* CsLiZnF6 (P-31c, no. 163): hybrid DFT (HSE06) computed VBM–CBM gap 0.00 eV
* K2PdS2 (Cmc21): DFT-LDA computed VBM–CBM gap 1.02 eV
* In5GaAl2N2P6 (Cm, no. 8), uniaxial strain ∥ [001]: +2%, transverse dimensions constant: hybrid DFT (HSE06) computed VBM–CBM gap 0.00 eV
* disodium selenate (Cmcm, no. 63), -1.5% [010] uniaxial strain: HSE06@PBE computed VBM–CBM gap 5.53 eV
* NaAu3ZrTe4 (P-42m, no. 111), -3.6% biaxial strain in (100), no Poisson relaxation: DFT (r2SCAN) computed VBM–CBM gap 1.01 eV
* C18H10S4 (P-1, no. 2), under 6 GPa pressure: DD-RSH-CAM computed VBM–CBM gap 1.13 eV
* AsTaO4 (P-4m2, no. 115): PBE0@PBE computed VBM–CBM gap 2.54 eV
* C11H17NO3 (P1, no. 1), under 2 GPa pressure: r2SCAN+D3(BJ) computed VBM–CBM gap 4.67 eV
* Cd5S2Se3 (I4/mmm, no. 139): hybrid DFT (HSE06) computed VBM–CBM gap 0.52 eV
* NaMgSbCl6 (P312, no. 149): BLYP computed VBM–CBM gap 3.17 eV
* Al5InP2As4 (P3m1, no. 156): hybrid DFT (HSE06) computed VBM–CBM gap 1.45 eV
* Y2Ru3Cu (R-3m, no. 166): DFT (PBEsol) computed VBM–CBM gap 0.00 eV
* Mg2LaAs2 (P-3m1, no. 164), +1.5% biaxial strain parallel to (0001): mBEEF computed VBM–CBM gap 0.00 eV
* C2Cl4N3As (Cmcm, no. 63): HSE06+D3(BJ) computed VBM–CBM gap 4.23 eV
* CoVO4 (Cmmm, no. 65), +1% biaxial strain parallel to (100): DFT (PBEsol) computed VBM–CBM gap 0.00 eV
* CuIrSnSe4 (Imma, no. 74): hybrid DFT (HSE06) computed VBM–CBM gap 0.92 eV
* HgCd3S3Te (R3m, no. 160): B3PW91 computed VBM–CBM gap 0.56 eV
* Ti3GaC2 (P6_3/mmc, no. 194): r2SCAN-L computed VBM–CBM gap 0.00 eV
* Nb3Mo3PbGe (R3): DFT (PBEsol) computed VBM–CBM gap 0.00 eV
* Y3Ni2MnAl3 (P-62m, no. 189), -2.25% biaxial strain parallel to (0001): PBEsol+DMFT computed VBM–CBM gap 0.00 eV
* Ni3Pt9Al4 (Amm2, no. 38), using the Pd3Pt9Al4 cell parameters: DFT (PBEsol) computed VBM–CBM gap 0.00 eV
* ZrTaCSn (P-3m1, no. 164): LAK computed VBM–CBM gap 0.00 eV
* NpCl4 (I41/amd): hybrid DFT (HSE06) (remark: doubtful) computed VBM–CBM gap 2.43 eV
* orthorhombic perovskite cadmium metatitanate (Pnma, no. 62), +0.8% [001] uniaxial strain: DFT (PBEsol) computed VBM–CBM gap 2.18 eV [experiment: unstrained CdTiO3 (Pnma): band gap 2.8 eV (powder, diffuse reflectance)]